* hexagonal LaCu$_2$ [No. 191], uniaxially strained by +1.6% along [0001]: GGA-PBEsol cell volume per atom 19.9 Å³/atom; vs experimental value: unstrained LaCu2 (P6/mmm): volume = 20.81 Å³/atom (diffraction)
* C15 ZrMo$_2$: vdW-DF-C09 cell volume per atom 17.9 Å³/atom; vs experimental value: volume = 18.15 Å³/atom (diffraction)